Q: What does VASP (PBEsol with hybrid band edges) give for GaAs, doped with 10^19.12 cm⁻³ Be, grown at 1000 °C with anion share 0.38?
A: The log₁₀ of the valence-band hole concentration in cm⁻³ is 19.12, the common logarithm of the compensating charge per cubic centimetre is 15.6, the common logarithm of the solubility per cubic centimeter is 20.19 and the supersaturation expressed as a chemical potential difference is -0.536 eV.

Q: What does r2SCAN+rVV10 give for MoO3 (molybdic oxide) (space group Ama2)?
A: The formation energy from the elements is -2.06 eV per atom.
In the lab, MoO3 (Pnma) shows a formation enthalpy of -745.3 kJ/mol (298 K, Kubaschewski thermochemical tables).

Task: estimate the r2SCAN+rVV10 result for HfSnBr6 (space group R-3).
Answer: formation energy from the elements -1.27 eV per atom

Q: What does r2SCAN+rVV10 give for Zr12P13Se11 (space group Pmm2)?
A: The modulus of rigidity is 66 GPa and the Young's modulus (Y) is 167 GPa.

Task: estimate the r2SCAN+rVV10 result for the (001) Ba3BiAlO3 surface (space group P2_1/m).
Answer: surface energy σ 0.49 J/m2

Q: What does r2SCAN give for Zr2Nb3Si3 (space group P63/mcm)?
A: The formation energy from the elements is -0.56 eV per atom.

Q: What does HSE06 give for 15R-zinc(II) sulfide (space group R3m)?
A: The computed smallest valence-to-conduction band separation at the same k-point is 3.34 eV, the mass density is 4.05 g/cm³ and the ΔE vs. competing phases is -603 meV/atom.
When ZnS (sphalerite, F-43m) is measured, the band gap is 3.54 eV (298 K). When ZnS (wurtzite, P63mc) is measured, the density is 4.03 g/cm³.

Q: What does r2SCAN+rVV10 give for BaZr2S4 (space group I4/mmm)?
A: The magnetization M is 0.00 μB/atom.

Q: What does HSE06+D3 give for Tl12Sb4Te3S9 (space group R3)?
A: The computed smallest valence-to-conduction band separation at the same k-point is 1.26 eV, the mass density is 7.52 g/cm³ and the ΔE vs. competing phases is 33 meV/atom.

Q: What does VASP (mBJ) give for a 1 µm Al3InAs4 film with a doping density of 1 × 10^15 cm^-3 (remark: an upper limit)?
A: The log10 of the tunneling current at the breakdown voltage is -20 A/cm².

Q: What does r2SCAN give for Mg3Rh8In4Sn3 (space group Cmmm)?
A: The mass density is 9.36 g/cm³, the ΔE vs. competing phases is 67 meV/atom, the cohesive energy E_c is 4.30 eV per atom and the DOS(E_F) is 0.34 per eV per atom.

Q: What does r2SCAN give for Mn3Fe6Ga3Ge2 (space group Pmmm) (remark: the magnetic order is undecided)?
A: The magnetization M is 1.51 μB/atom.

Task: estimate the PBE result for B19 Mg0.5Cd0.5.
Answer: mass density 5.25 g/cm³, ΔE vs. competing phases -29 meV/atom, cohesive energy E_c 1.23 eV per atom and DOS(E_F) 0.32 per eV per atom

Task: estimate the r2SCAN+rVV10 result for Tl3SbO3 (space group P2_1/c).
Answer: formation energy from the elements -0.99 eV per atom

Q: What does PBE give for CsPa2Sc2As5 (space group R-3m)?
A: The mass density is 6.74 g/cm³, the cohesive energy E_c is 4.81 eV per atom and the DOS(E_F) is 0.67 per eV per atom.

Q: What does r2SCAN+rVV10 give for CuMg2GaSe4 (space group I-42m)?
A: The magnetization M is 0.00 μB/atom.

Q: What does PBEsol give for Sm2O3 (samarium(III) oxide) (space group Cmc2_1)?
A: The ΔE(f → empty bands) in the Hubbard-I limit is 6.5 eV.

Q: What does VASP (PBEsol with hybrid band edges) give for CuGaS2–CuGaSe2 alloy (45% CuGaSe2) doped with Zn to 10^20.7 cm⁻³ and grown at 950 °C at anion share 1 and copper share 1?
A: The log₁₀ of the valence-band hole concentration in cm⁻³ is 18.14.

Task: estimate the r2SCAN+rVV10 result for K2CaRuH6 (space group Fm-3m).
Answer: average volume per atom 12.6 Å^3/atom

Q: What does PBE give for the F-Si-NH-Si-OH dimer configuration subjected to a strain of −1%?
A: The combined strain and steric hindrance energy is -0.22 eV per dimer and the E_ion is 5.03 eV.

Q: What does r2SCAN+U give for K2NiF4-type Sr2CoO4?
A: The formation energy from the elements is -2.27 eV per atom.

Task: estimate the r2SCAN result for MnP-type vanadium arsenide (without spin polarization).
Answer: formation energy from the elements -0.57 eV per atom

Task: estimate the r2SCAN result for Bi2AcO4I (space group P4/mmm).
Answer: r2SCAN-calculated ε_inf 6.07

Task: estimate the HSE06 result for Cs2PdH4 (space group P4_2/mnm).
Answer: computed smallest valence-to-conduction band separation at the same k-point 4.22 eV

Q: What does r2SCAN+rVV10 give for Pb7BeI16 (space group Cm)?
A: The formation energy from the elements is -0.69 eV per atom.

Task: estimate the r2SCAN result for C15 LaMg2 (space group Fd-3m).
Answer: mass density 3.68 g/cm³, ΔE vs. competing phases -9 meV/atom, cohesive energy E_c 2.60 eV per atom and DOS(E_F) 0.73 per eV per atom
In the lab, LaMg2 (Fd-3m) shows a density of 3.677 g/cm³.

Task: estimate the DFT code (r2SCAN) result for WS2, doped with 10^20.7 cm⁻³ Ta, grown at 925 °C with anion share 0.7 and 10^−3.5 bar of hydrogen, annealed at 425 °C (remark: hydrogen from H2 or its compound with the anion, whichever gives it the lower chemical potential).
Answer: log₁₀ of the valence-band hole concentration in cm⁻³ 20.70, acceptor ionization energy 0.110 eV and supersaturation expressed as a chemical potential difference -0.00444 eV

Q: What does PBE give for the (001) NaLiHf2Ge2 surface (space group P-4m2) (different surface termination)?
A: The surface energy σ is 0.56 J/m2.

Q: What does r2SCAN give for Na2RuZnH6 (space group Fm-3m)?
A: The computed E_gap is 0.63 eV.

Task: estimate the r2SCAN+rVV10 result for Cs2CaTe2 (space group P-3m1).
Answer: average volume per atom 43.6 Å^3/atom

Q: What does r2SCAN+rVV10 give for BiSCl (bismuth sulfide chloride) (space group Pnma)?
A: The computed smallest valence-to-conduction band separation at the same k-point is 1.93 eV.
When it is measured, the band gap is 1.89 eV (SbSI type).

Task: estimate the DFT code (r2SCAN) result for Mg-doped (10^18.5 cm⁻³) AlSb alloyed with 15% AlAs and grown at 900 °C with an anion share of 0.7.
Answer: log₁₀ of the valence-band hole concentration in cm⁻³ 18.42, acceptor ionization energy 0.0353 eV and supersaturation expressed as a chemical potential difference -0.644 eV